Calculated properties

SiGe in Pmma, orthorhombic, under an applied pressure of 6 GPa
functional: GGA-PBE
remark: without LO-TO splitting
ω_max(Γ): 509 1/cm
experiment: Si0.5Ge0.5 (diamond-type random alloy, Fd-3m): highest zone-centre phonon = 490 cm⁻¹ (film, 300 K, Raman scattering)

Mg3Si2GeSb6 in P31m, trigonal
functional: MACE-MPA-0 (machine-learned potential)
bulk elastic modulus: 37 GPa

B1 barium sulphide
functional: revTPSS
calculated VBM–CBM gap: 2.2 eV
experiment: band gap = 4.0 eV

Pt2Al3 in P-3m1, on the lattice of Pt2Ga3
functional: CHGNet 0.3.0 (machine-learned potential)
min. optical phonon freq. at Γ (imag. as negative): 44.33 1/cm

Al2GaP3 in P3m1, trigonal, under biaxial strain of -1.5% in the (11-20) plane
functional: GGA-PBE
calculated VBM–CBM gap: 1.4 eV

MoWSi4 in P2, monoclinic, under biaxial strain of +1% in the (001) plane
functional: PET-OMat-S (machine-learned potential)
total energy per atom referenced to zero strain: 3.632 meV/atom
half-trace of the in-plane stress tensor (compression negative): 4.278 GPa

NbWS2Te2 in P3m1
functional: PBE+D3(BJ)
ΔE_f: -0.6 eV/atom

MoSnCaO6 in P312, trigonal
functional: MACE-MPA-0 (machine-learned potential)
remark: without LO-TO splitting
ω_max(Γ): 720 1/cm

AlCuCo in F-43m, cubic
functional: EAM (force field)
isotropic aggregate V_P: 4.704 km/s
polycrystalline transverse sound velocity: 0.914 km/s
Θ_D (elastic): 125.2 K

SnGe2O6 in C222, orthorhombic
functional: DFT-LDA
crystal density: 3.720 g/cm^3
average nearest-neighbor distance ⟨d_NN⟩: 1.746 angstrom
cell length a: 5.445 angstrom
b-axis lattice constant: 9.683 angstrom
unit cell dimension c: 6.096 angstrom
average of the 4 shortest interatomic distances from the Ge site: 1.725 angstrom

Pb4SSe3 in Pmm2, orthorhombic
functional: vdW-DF2
electron effective mass m*: 0.16 m₀

L12 Cu3Au
functional: GGA-PBE
volume: 13 A^3/atom
experiment: volume = 13.08 Å³/atom (diffraction)

AgNi in R-3m, rhombohedral
functional: rev-vdW-DF2
remark: doubtful: it includes the strain energy of another functional's geometry
ΔE_f: 0.3 eV/atom

paraelectric LiNbO3 in R-3c, -1.5% biaxial strain in the (0001) plane
functional: GGA-PBEsol
lattice strain perpendicular to the (0001) planes: 1.167 %

PbHgSSe in P3m1
functional: GGA-PBEsol
crystal density: 6.938 g/cm^3
average nearest-neighbor distance ⟨d_NN⟩: 2.666 angstrom
cell length a: 4.200 angstrom
unit cell dimension c: 8.129 angstrom
average of the 4 shortest interatomic distances from the Pb site: 2.929 angstrom

InTlSe2 in I4/mcm, on the lattice of InScSe2
functional: GGA-PBEsol
DOS within ~0.2 eV of E_F: 0.253 states/eV per atom